{"formula": "monoclinic ZrTi5N6", "sg": "C2/m", "case": "uniaxially strained by -1.2% along [010]", "xc": "PBEsol", "longest distance from Zr to its first shell of neighbours [Å]": 2.194, "mean transverse strain [%]": 0.294}
{"formula": "orthorhombic HfZr2O6", "sg": "Immm", "xc": "MACE-MPA-0 (machine-learned potential)", "volume [Å³/atom]": 11}
{"formula": "Li8VO6", "sg": "R-3", "xc": "PBEsol", "lattice constant a [Å]": 5.312, "lattice constant c [Å]": 14.80, "density [g/cm³]": 2.789, "mean distance to the nearest neighbour [Å]": 1.908, "shortest distance from Li to its first shell of neighbours [Å]": 1.871, "longest distance from Li to its first shell of neighbours [Å]": 2.460}
{"formula": "monoclinic In6GaAlN8", "sg": "Pm", "xc": "PBE", "lattice constant a [Å]": 6.025, "lattice constant b [Å]": 3.477, "lattice constant c [Å]": 11.34, "density [g/cm³]": 6.275, "mean distance to the nearest neighbour [Å]": 2.078, "β of the conventional cell [°]": 90.01}
{"formula": "tetragonal potassium disilicate", "sg": "I41/a", "case": "(110) in-plane biaxial strain of +2%, no out-of-plane cell relaxation", "xc": "PBEsol", "mean electron effective mass [m_e]": 0.51}
{"formula": "trigonal MgZnSSe", "sg": "P3m1", "case": "(0001)-plane biaxial strain: -1.2%", "xc": "HSE06@PBE", "theoretical smallest direct gap [eV]": 3.062}
{"formula": "Ta3AlC2", "sg": "P63/mmc", "observed": "a = 3.09, c = 19.15 Å (MAX phase), density 12.2 g/cm³ (theoretical density from lattice parameters)", "xc": "PBEsol", "lattice constant a [Å]": 3.073, "lattice constant c [Å]": 19.13, "density [g/cm³]": 12.61, "mean distance to the nearest neighbour [Å]": 2.290}
{"formula": "PdPtSi2", "sg": "P21/m", "xc": "TPSS", "remark": "doubtful: it includes the strain energy of another functional's geometry", "formation energy [eV/atom]": -0.6}
{"formula": "hexagonal Zr3As", "sg": "P63/mmc", "xc": "MS2", "density of states within about 0.2 eV of the Fermi level [states/eV per atom]": 1.056}
{"formula": "BiCuSeO", "sg": "P4/nmm", "case": "-3% biaxial strain in the (110) plane", "xc": "vdW-DF", "energy relative to the unstrained cell [meV/atom]": 12.96, "mean in-plane stress, positive in tension [GPa]": -3.738}
{"formula": "rhombohedral lutetium scandate", "sg": "R3m", "case": "in the InScO3 lattice", "xc": "PBEsol", "mean electron effective mass [m_e]": 0.85}
{"formula": "cubic tin disulfide", "sg": "Pa-3", "observed": "SnS2 (berndtite, P-3m1): bulk modulus 29 GPa (single crystal, isothermal, linear P-V fit to 5 GPa, static compression)", "xc": "PET-OMat-S (machine-learned potential)", "bulk modulus [GPa]": 71}
{"formula": "α-cristobalite SiO2", "sg": "P41212", "observed": "SiO2 (P42/mnm): optical gap 8.75 eV (single crystal, 290 K, optical absorption threshold)", "xc": "PBE0", "theoretical smallest direct gap [eV]": 8.175}
{"formula": "laffittite (AgHgAsS3)", "case": "(001)-plane biaxial strain: +1%", "observed": "unstrained AgHgAsS3 (Cc): volume 21.86 Å³/atom (diffraction)", "xc": "PBE", "volume [Å³/atom]": 24}
{"formula": "monoclinic InAl3SbAs3", "sg": "Cm", "xc": "PBEsol+D3(BJ)", "mean electron effective mass [m_e]": 0.10}
{"formula": "rhombohedral SnGeO4", "sg": "R-3m", "xc": "PBEsol", "volume [Å³/atom]": 25}